Calculated properties

SOGGA11 gives TaTi2Si2C5 (P3m1) an atomic volume of 12 A^3/atom.

HSE predicts that BaSrTi₂O₆ (#160) has a theoretical smallest valence-to-conduction band gap at the same k-point of 3.622 eV. As measured, BaSrTi2O6 (alloy, Pm-3m) has a smallest direct gap of 3.96 eV (film, optical transmittance).

MACE-MPA-0 (machine-learned potential) predicts that MgHg3S4 (R3m) (+2% uniaxial strain along [1-100]) has an atomic volume of 26 A^3/atom.

HSE gives LaPdAl5 (P4/mmm) an E_f of -0.6 eV per atom.

r²SCAN gives BaNiO₂ (#63) ((100) biaxial strain, ε = +0.8%) (remark: doubtful) a hole eff. mass (directional harmonic avg.) of 1.341 m0.

TM predicts that HfFe₂ (#227) (FM configuration) has a total magnetic moment per atom of 1.1 μB/atom. Measurements on HfFe2 (MgCu2 type, Fd-3m) find a saturation moment per atom of 0.973 μB.

HSE gives Mg2Zn2Se3Te (C2) an electron effective mass of 0.17 m0.

r²SCAN predicts that BaPbSn₂O₆ (#155) has a hole eff. mass (directional harmonic avg.) of 2.058 m0.

SevenNet-0 (machine-learned potential) gives BeNa₂GeO₄ (#82) (keeping the BeAg₂GeO₄ lattice) a bulk modulus of 70 GPa.

r²SCAN+SOC gives YSi₃ (#63) (at 2 GPa) an atomic volume of 19 A^3/atom.

SevenNet-0 (machine-learned potential) predicts that Co3PdGe4 (C2/m) (remark: without LO-TO splitting) has an ω_max(Γ) of 254 1/cm.

HSE predicts that FeIr4Mg3 (P4/mmm) has a theoretical band gap Eg of 0.0 eV.